Simulation summary

Formula, Space group, Theory, Remark, Maximum spin magnetic moment on a single atom [μ_B], Maximum absolute local orbital moment [μ_B], measured
MnC4N6, P42/mnm, PBEsol+SOC, not the ground state, 4.371, 0.001, "MnC4N6 (Pnnm): ordered moment = 4.61 μB (for Mn, neutron powder diffraction)"